Formula; Space group; System; Functional; Remark; Result; experimental value
Au2Cu2InBi; I4mm; -; revTPSS; -; N(E) within ~0.2 eV of EF 0.341 states/eV per atom; -
fluorite-type cobalt disilicide; -; -1.2% (001) biaxial strain; r2SCAN meta-GGA; -; "N(E) within ~0.2 eV of EF 0.319 states/eV per atom; average vF 7.864 10⁵ m/s; energy difference ΔE with respect to the unstrained lattice 2.325 meV/atom; average in-plane normal stress (+ tensile, − compressive) -2.569 GPa"; -
ScSbGe2Te2; P4mm; +0.5% biaxial strain in the (001) plane; DFT (PBEsol); doubtful; N(E) within ~0.2 eV of EF 0.493 states/eV per atom; -
Fe2PtNi; P2/m; under uniaxial strain of -1.5% in the [010] direction; DFT-LDA; -; "N(E) within ~0.2 eV of EF 0.929 states/eV per atom; degree of spin polarisation around EF -41.30 %; max. atomic spin moment ms 2.741 μ_B"; -
CrB-type HfAl; Cmcm; at 20 GPa; r2SCAN meta-GGA; -; "N(E) within ~0.2 eV of EF 0.455 states/eV per atom; average vF 5.470 10⁵ m/s; m.p. 2362 K"; HfAl (Cmcm) at ambient pressure: melting point = 2073 K (congruent melting point from the assessed Al-Hf phase diagram)
Sr2Co2O5; P4/mmm; NM calculation; LDA+U; -; N(E) within ~0.2 eV of EF 1.109 states/eV per atom; -
Pd3In2; R-3m; -; DFT (PBEsol); -; N(E) within ~0.2 eV of EF 0.415 states/eV per atom; -
PdTaNbSe6; -; sheet; DFT (PBE); -; N(E) within ~0.2 eV of EF 0.163 states/eV per atom; -
Ni3IrGe2Si2; I4mm; -2% uniaxial strain along [110]; optB88-vdW; -; N(E) within ~0.2 eV of EF 0.224 states/eV per atom; -
ZrSi2Ge3; I-4m2; -; SCAN; -; N(E) within ~0.2 eV of EF 0.272 states/eV per atom; -
copper silver sulfide (AgCuS); P4/nmm; -; DFT (PBE); doubtful; N(E) within ~0.2 eV of EF 0.080 states/eV per atom; -
HfNbN2; P-3m1; on the lattice of HfZrN2; LAK; doubtful; N(E) within ~0.2 eV of EF 0.135 states/eV per atom; -
AuAg2Sb3; Amm2; -; DFT-LDA; -; N(E) within ~0.2 eV of EF 0.442 states/eV per atom; -
ordered W0.5Mo0.5GeSi; P4/mmm; -; DFT-LDA; -; N(E) within ~0.2 eV of EF 0.155 states/eV per atom; -
TaWTe4; P-6m2; -; DFT (PBEsol); -; N(E) within ~0.2 eV of EF 0.541 states/eV per atom; -
AgHgN; P-6m2; -; revPBE+D3(BJ)+SOC; -; N(E) within ~0.2 eV of EF 0.121 states/eV per atom; -
Ti3MoSi3Ge; Pmm2; -2.4% (001) biaxial strain; DFT-LDA; -; N(E) within ~0.2 eV of EF 0.625 states/eV per atom; -
HfPd2NiSi4; Pm; -; LAK; -; N(E) within ~0.2 eV of EF 0.442 states/eV per atom; -
HgZnGaSb2; P2/m; using the HgZnGaBi2 cell parameters; DFT-LDA; -; N(E) within ~0.2 eV of EF 0.438 states/eV per atom; -
Al3In; I4/mmm; -; DFT (PBEsol); -; "N(E) within ~0.2 eV of EF 0.451 states/eV per atom; average vF 14.08 10⁵ m/s"; -
PbSiGe2; R3m; -; DFT (PBEsol); -; "N(E) within ~0.2 eV of EF 0.152 states/eV per atom; average vF 6.016 10⁵ m/s"; -
LuNi2Si2; I4/mmm; -; WC; -; N(E) within ~0.2 eV of EF 0.594 states/eV per atom; -
La2CoCuSb4; P-4m2; +1.5% (001) biaxial strain; r2SCAN+rVV10; -; "N(E) within ~0.2 eV of EF 0.421 states/eV per atom; degree of spin polarisation around EF -21.90 %"; -
Co2ZrSi6; Immm; -; DFT (PBE); -; N(E) within ~0.2 eV of EF 0.218 states/eV per atom; -
CoNiTe2; P-3m1; under an applied pressure of 5 GPa; DFT-LDA; -; "N(E) within ~0.2 eV of EF 0.747 states/eV per atom; average vF 3.461 10⁵ m/s"; -
Pd2CuAl; P-6m2; under an applied pressure of 4 GPa; r2SCAN meta-GGA; -; N(E) within ~0.2 eV of EF 0.459 states/eV per atom; -
H-phase Ti2AlC; -; under an applied pressure of 6 GPa; DFT (PBEsol); -; N(E) within ~0.2 eV of EF 0.343 states/eV per atom; -
Cu5FBr4; I4/mmm; under an applied pressure of 3 GPa; r2SCAN meta-GGA; -; N(E) within ~0.2 eV of EF 0.037 states/eV per atom; -
molybdenum monophosphide (MoP); P-6m2; -; revPBE; -; "N(E) within ~0.2 eV of EF 0.405 states/eV per atom; average vF 6.001 10⁵ m/s"; -
ordered Ta0.5Nb1.5CN; Pmm2; -; TPSS; doubtful: the k-mesh, or the interpolation on it, may be too coarse; N(E) within ~0.2 eV of EF 0.451 states/eV per atom; -
ZrSnTe4; P3m1; +1.6% (0001) biaxial strain, out-of-plane dimension fixed; PBE+D3(BJ); -; "N(E) within ~0.2 eV of EF 0.389 states/eV per atom; energy difference ΔE with respect to the unstrained lattice 4.086 meV/atom; average in-plane normal stress (+ tensile, − compressive) 1.362 GPa"; -
MoZrS4; Cmmm; -; DFT-LDA; -; N(E) within ~0.2 eV of EF 0.765 states/eV per atom; -